Computed values

1. BiSb3Te6 in Pm: PBE+D3 (remark: doubtful: it includes the strain energy of another functional's geometry) formation energy from the elements -0.16 eV per atom
2. InSbTeSe2, sheet: vdW-DF-cx (remark: doubtful: it includes the strain energy of another functional's geometry) alloy formation energy referenced to the corresponding InSbTe3 and InSbSe3 sheets 25.03 meV per atom
3. trigonal Hf3Se7TaTe in P3m1, trigonal, Nb_Ta center, 1 in every 4 substituted: rVV10 average DOS within approximately ±0.4 eV of the Fermi level 0.295 states/eV per atom
4. (11-20) rhombohedral CuGaTe2 surface in R-3m, rhombohedral, 6.1 Å thick film: PET-OMat-S (machine-learned potential) surface energy per unit area 0.33 J m-2
5. (11-20) trigonal CoCuNi surface in P3m1, trigonal, 4.9 Å thick film: PBEsol average DOS within approximately ±0.2 eV of the Fermi level 1.142 states/eV per atom, near-E_F spin polarization -68.37 %, maximum site-projected spin moment 1.916 Bohr magnetons
6. trigonal ordered Sc0.5Al0.5N in P3m1, trigonal, V_Al[0] center, simulation box of 36 atoms: PBEsol net spin magnetisation per cell 3.001 Bohr magnetons, maximum site-projected spin moment 0.437 Bohr magnetons
7. NiAs-type CrTe: MACE-MPA-0 (machine-learned potential) cell volume per atom 23.3 Å³ per atom [observed: volume 21.31 Å³/atom (diffraction)]
8. hexagonal KPZn in P6_3/mmc, hexagonal, V_Zn[0] center, 24-atom supercell at -1% (0001) epitaxial strain: r2SCAN (remark: doubtful) net spin magnetisation per cell 0.215 Bohr magnetons, maximum site-projected spin moment 0.025 Bohr magnetons
9. RhSn2Te6V, 2D sheet: PBE formation energy from the elements -0.16 eV per atom
10. (111) AuCu3-type In3Y surface in Pm-3m, cubic, 7.9 Å thick film: PBEsol vacuum work function 3.99 eV
11. rhombohedral Cl6Li2Re in R-3, rhombohedral: PBE+D3(BJ) (remark: doubtful) electron effective mass m* 2.32 m0
12. Mo, Sn_Mo center, 1 in every 32 substituted: r2SCAN substitution energy 0.55 eV
13. MoSSe, 2D sheet: WC (remark: doubtful) conduction band minimum below the vacuum level 4.23 eV
14. CoNiAl2 in I4/mmm, (100) surface, 8.1 Å film: PET-OMat-S (machine-learned potential) surface energy per unit area 1.75 J m-2
15. (110) orthorhombic AuSn4 surface in Ccce, orthorhombic, 11.4 Å thick film: LDA (remark: doubtful) average DOS within approximately ±0.2 eV of the Fermi level 0.447 states/eV per atom
16. (11-20) rhombohedral AlAsGaN surface in R3m, rhombohedral, 5.3 Å thick film: PBE calculated band-gap energy 0.57 eV